First-principles data

Experiment gives Zn2GeO4 (willemite, R-3) a band gap of 4.6 eV. With G0W0@r2SCAN, we obtain for zinc germanate (space group #62) a theoretical fundamental band gap from G₀W₀ of 4.84 eV.
With G0W0@r2SCAN, we obtain for NaCaSiO3(OH) (space group #4) a theoretical fundamental band gap from G₀W₀ of 7.81 eV.
Calculations on Al2Ge2O7 (space group #15) with G0W0@r2SCAN yield a theoretical fundamental band gap from G₀W₀ of 7.08 eV.
With G0W0@r2SCAN, we obtain for MgCd2ZnTe4 (space group #82) a theoretical fundamental band gap from G₀W₀ of 2.35 eV.
Calculations on Lu4Hf3O12 (space group #2) with G0W0@r2SCAN yield a theoretical fundamental band gap from G₀W₀ of 6.74 eV.
Calculations on HgCd7Te8 (space group F-43m) with G0W0@r2SCAN yield a theoretical fundamental band gap from G₀W₀ of 1.44 eV.
With G0W0@r2SCAN, we obtain for Ba2TiS4 (space group #62) a theoretical fundamental band gap from G₀W₀ of 3.55 eV.
With G0W0@r2SCAN, we obtain for tin sesquioxide (space group #14) a theoretical fundamental band gap from G₀W₀ of 3.07 eV.
With G0W0@r2SCAN, we obtain for LaY3O6 (space group #206) a theoretical fundamental band gap from G₀W₀ of 5.95 eV.
With G0W0@r2SCAN, we obtain for PrBi2AuO4 (space group #123) (remark: 4f levels left out) a theoretical fundamental band gap from G₀W₀ of 1.80 eV.
Measurements on BaS3 (P-421m) find a band gap of 2.51 eV (nanostructure, diffuse reflectance). With G0W0@r2SCAN, we obtain for barium trisulfide (space group #113) a theoretical fundamental band gap from G₀W₀ of 3.03 eV.
With G0W0@r2SCAN, we obtain for Li2CaO2 (space group #164) a theoretical fundamental band gap from G₀W₀ of 7.71 eV.
Calculations on magnesium selenate (space group #63) with G0W0@r2SCAN yield a theoretical fundamental band gap from G₀W₀ of 6.81 eV.
Calculations on Ag2GaBSe4 (space group I-4) with G0W0@r2SCAN yield a theoretical fundamental band gap from G₀W₀ of 2.06 eV.
When B6As (R-3m) is measured, the band gap is 3.2 eV. Calculations on boron subarsenide (B6As) (atoms: as cut) with G0W0@r2SCAN yield a theoretical fundamental band gap from G₀W₀ of 3.57 eV.
With G0W0@r2SCAN, we obtain for CsNa2F3 (space group #71) a theoretical fundamental band gap from G₀W₀ of 10.21 eV.
In the lab, Lu2O3 (Ia-3) shows a band gap of 5.8 eV (cubic). With G0W0@r2SCAN, we obtain for lutetia (space group #206) a theoretical fundamental band gap from G₀W₀ of 5.90 eV.
Calculations on NaBa2IO6 (space group #225) with G0W0@r2SCAN yield a theoretical fundamental band gap from G₀W₀ of 5.26 eV.
In experiments on YAl3(BO3)4 (R32), the optical gap is 7.29 eV (vacuum-ultraviolet transmission cutoff). With G0W0@r2SCAN, we obtain for YAB (yttrium aluminum borate) (space group #155) a theoretical fundamental band gap from G₀W₀ of 8.91 eV.
With G0W0@r2SCAN, we obtain for TlNbOI4 (space group #5) a theoretical fundamental band gap from G₀W₀ of 1.34 eV.
In experiments on Ba2WO5 (Pnma), the band gap is 3.9 eV (powder, UV-vis diffuse reflectance). With G0W0@r2SCAN, we obtain for Ba2WO5 (space group #62) a theoretical fundamental band gap from G₀W₀ of 4.70 eV.
In experiments on Ga2O3 (R-3c), the band gap is 5.1 eV (α, corundum). Calculations on α-Ga2O3 (space group R-3c) with G0W0@r2SCAN yield a theoretical fundamental band gap from G₀W₀ of 5.32 eV.
With G0W0@r2SCAN, we obtain for Ca2ZrO4 (space group #55) a theoretical fundamental band gap from G₀W₀ of 6.24 eV.
With G0W0@r2SCAN, we obtain for TiSn3O8 (space group Immm) a theoretical fundamental band gap from G₀W₀ of 3.92 eV.
Calculations on Mg3HgTe4 (space group I-42m) (against: water) with G0W0@r2SCAN yield a theoretical fundamental band gap from G₀W₀ of 2.81 eV.
With G0W0@r2SCAN, we obtain for ZrSnO4 (space group Cmmm) a theoretical fundamental band gap from G₀W₀ of 4.36 eV.
Calculations on GaAlN2 (space group #26) with G0W0@r2SCAN yield a theoretical fundamental band gap from G₀W₀ of 4.86 eV.
With G0W0@r2SCAN, we obtain for MgIn2O4 (space group Imma) a theoretical fundamental band gap from G₀W₀ of 3.56 eV.
With G0W0@r2SCAN, we obtain for monoclinic aluminium niobate a theoretical fundamental band gap from G₀W₀ of 5.93 eV.
Calculations on RbBiTe2 (space group #166) with G0W0@r2SCAN yield a theoretical fundamental band gap from G₀W₀ of 1.77 eV.
Calculations on MgBe2Te3 (space group #9) (atoms: as cut) with G0W0@r2SCAN yield a theoretical fundamental band gap from G₀W₀ of 3.34 eV.
When CdGa2O4 (Fd-3m) is measured, the band gap is 3.5 eV (powder, diffuse reflectance). Calculations on spinel cadmium gallate with G0W0@r2SCAN yield a theoretical fundamental band gap from G₀W₀ of 3.81 eV.